Compound; Space group; Case; expt.; Theory; Remark; Average volume per atom [A^3/atom]
PtRhTaZn; I-4m2, #119; -; -; DFT (LDA); -; 14.4
Nb; Fddd, #70; at 9 GPa; Nb (Im-3m) at ambient pressure: volume 17.98 Å³/atom (diffraction); optB88-vdW; -; 17.5
BaLu3; P4/mmm; -; -; BEEF-vdW; -; 34.8
Cd3HgSe4; R3m; -; -; optB88-vdW; -; 29.8
NaCa2TaO5; Immm; -; -; CAM-B3LYP; -; 14.1
Mn₃Si; Pm-3m, #221; -; Mn3Si (Fm-3m): volume 11.67 Å³/atom (diffraction); DFT-HSE06; doubtful; 15.7
Pb₅S₅Se₂Sn₂; R3m, #160; -; -; DFT-HSE06; -; 26.8
CuGa₂La₃; P4/mmm, #123; -; -; PET-OMat-S (machine-learned potential); -; 26.0
RbAu2PTe4; I222; -; -; rev-vdW-DF2; doubtful: it relaxed to a cell whose proportions differ from the given one's by over 8%; 34.1
NiSiTa; C2/m, #12; -; -; DFT-r2SCAN; -; 13.3
ilmenite O₃SnZn; -; ε_[0001] = +2.4%, uniaxial; -; optB88-vdW; -; 11.9
ordered Sn₀.₂₅Ge₀.₇₅; P-4m2, #115; -; -; DFT-PBEsol; -; 25.7
Al3PAsSb; P3m1; -; -; DFT-PBEsol; -; 24.1
IrSi₂Ti₂; Immm, #71; -; -; DFT-PBEsol; -; 14.5
As₃Cs₂K₂Mg₄Sb; I4mm, #107; biaxial ε_∥ = -0.75%, (001) plane; -; PET-OMAD-S (machine-learned potential); -; 29.7
La2GaSi3; Pmm2; -; -; r2SCAN+SOC; -; 22.1
stibnite (Sb2S3); Pnma; -; volume 24.41 Å³/atom (diffraction); SCAN+rVV10; -; 24.5
ordered Cs₁.₅Rb₀.₅Te; P-4m2, #115; -; -; DFT (LDA); -; 52.2
CoCuGa₂Ni; P3m1, #156; -; -; DFT-r2SCAN; -; 13.1
ZrScAg8; P4/m; -; -; WC; -; 17.4
Ga₃Hf₂O₃Zr₄; P1, #1; -; -; DFT-PBEsol; -; 15.4
In₃Te; R-3m, #166; -; -; PET-OMAD-S (machine-learned potential); -; 28.5
Ga₂Pt₂Rh; P-3m1, #164; -; -; DFT (LDA); -; 15.0
Nb₂PdSi₂; Immm, #71; ε_[100] = -1.5%, uniaxial; -; HSE12s; -; 14.9